Within vdW-DF2, an isolated sheet of NiClI (+1% biaxial strain in its plane) (remark: doubtful) is found to have an electron affinity of 6.21 eV. CaAgCoAs₂ (space group I4̄m2, No. 119) (-1.5% biaxial strain in the (001) plane, other dimensions held) was studied in optB88-vdW, where its density of states within about 0.4 eV of the Fermi level equals 0.707 states/eV per atom and its largest spin moment on one atom equals 1.095 μB. Within PBE, RuNiCu (space group P3m1, No. 156) is found to have a density of states within about 0.2 eV of the Fermi level of 1.197 states/eV per atom and a mean Fermi velocity of 2.961 10⁵ m/s. Within SCAN, TaWCN (space group Pmm2, No. 25) (remark: doubtful: it includes the strain energy of another functional's geometry) is found to have a formation energy of -0.57 eV/atom. ordered KCd₀.₅Hg₀.₅Cl₃ (space group P4/mmm, No. 123) (at 3 GPa) was studied in HSE06, where its calculated band gap equals 1.16 eV. Lu2InGaO6 (space group P-6m2) was studied in rSCAN (remark: doubtful: it includes the strain energy of another functional's geometry), where its formation energy equals -3.00 eV/atom. ordered Sn₀.₃₇₅Ge₀.₆₂₅ (space group P3m1, No. 156) (+2% uniaxial strain along [1-100]) was studied in PET-OMat-S+D3(BJ) (machine-learned potential), where its energy relative to the unstrained cell equals 2.543 meV/atom and its uniaxial stress, positive in tension equals 1.516 GPa. CuAlCr4S8 (space group F-43m) (-1% biaxial strain in the (111) plane) was studied in PET-OMat-S (machine-learned potential), where its energy relative to the unstrained cell equals 1.941 meV/atom and its mean in-plane stress, positive in tension equals -1.711 GPa. ordered In₀.₂₅Ga₀.₇₅N (space group Pm, No. 6) was studied in r²SCAN+D3(BJ)-ATM, where its volume equals 12.3 Å³/atom. Within AM05, NaScBi₂As₂ (space group Pmm2, No. 25) is found to have a volume of 25.5 Å³/atom. Experiment gives unstrained CdS (phase not stated) a band gap of 2.4 eV (bulk macrocrystals). Within HSE06@PBE, CdS (space group P6₃/mmc, No. 194) (-1% uniaxial strain along [11-20]) is found to have a calculated band gap of 1.63 eV. Within Stillinger-Weber (force field), ordered Cd₀.₆Hg₀.₂Zn₀.₂Se (space group Cm, No. 8) is found to have a volume of 26.7 Å³/atom. PbSiCSn (space group R3m, No. 160) was studied in rev-vdW-DF2, where its formation energy equals 0.18 eV/atom. PdNi₃Ge₂Si₂ (space group Pm, No. 6) was studied in SCAN (remark: doubtful), where its density of states within about 0.2 eV of the Fermi level equals 0.281 states/eV per atom. TiSiO4 (space group F-43m) was studied in WC (remark: doubtful), where its hole mass (harmonic mean over directions) equals 1.597 m_e. SrCaPbTiO₆ (space group I4̄, No. 82) (-1.5% biaxial strain in the (001) plane) was studied in r2SCAN, where its energy relative to the unstrained cell equals 4.869 meV/atom and its mean in-plane stress, positive in tension equals -4.141 GPa. Within PBE, Na2TaNbO6 (space group R3) (-0.75% uniaxial strain along [0001]) is found to have a volume of 12.2 Å³/atom. ordered Cd₀.₅Zn₀.₅S (space group P3m1, No. 156) was studied in PBE+D3+U, where its hole mass (harmonic mean over directions) equals 0.503 m_e. TaMo (space group Cmmm) was studied in EAM (force field), where its bulk modulus equals 232 GPa. In experiments on unstrained Si (phase not stated), the smallest direct gap is 3.4 eV (4 K). hexagonal diamond Si (-0.5% biaxial strain in the (10-10) plane) was studied in GW (G₀W₀@LDA), where its calculated smallest direct gap equals 1.496 eV. Co₆ZnGeC₂ (space group P4/mmm, No. 123) (+1.6% biaxial strain in the (001) plane) was studied in r2SCAN, where its volume equals 10.3 Å³/atom. In experiments on GaP0.5As0.5 (alloy, F-43m), the band gap is 2.0 eV (300 K). Within HSE06@PBE, ordered GaP₀.₅As₀.₅ (space group Cm, No. 8) is found to have a calculated band gap of 1.59 eV. α-Sn was studied in PW91, where its density of states within about 0.2 eV of the Fermi level equals 0.065 states/eV per atom. In2GaAlSe6 (space group R3) was studied in SevenNet-l3i5 (machine-learned potential), where its volume equals 24.2 Å³/atom. CuAu-ordered Al₀.₅Ga₀.₅N was studied in PBE (remark: without LO-TO splitting), where its highest zone-center phonon frequency equals 671 cm-1. LiNiAl₂ (space group Fm3̄m, No. 225) was studied in SCAN, where its volume equals 12.3 Å³/atom. In experiments on AgBr (Fm-3m) at ambient pressure, the band gap is 2.6 eV (optical excitation energy). rock-salt AgBr (at 1.5 GPa) was studied in LAK, where its calculated band gap equals 1.65 eV. Within MACE-MPA-0 (machine-learned potential), CaAl₂TiO₆ (space group R32, No. 155) is found to have a volume of 9.9 Å³/atom. Within PET-OMat-S (machine-learned potential), CdMnSSe (space group R3m) is found to have a formation energy of -0.45 eV/atom. Within GFN1-xTB (tight binding), SnGe (space group P63mc) is found to have a bulk modulus of 65 GPa. Within PBE, ordered Mg₀.₂₅Zn₀.₇₅O (space group P4̄3m, No. 215) is found to have a lattice constant a of 4.616 Å, a density of 4.803 g/cm³ and a mean distance to the nearest neighbour of 1.991 Å. Within PET-OMAD-S+D3(BJ) (machine-learned potential), Sb3InS3Se3 (space group R3m) is found to have a lowest optical phonon at the zone centre (negative if imaginary) of 29.09 cm⁻¹.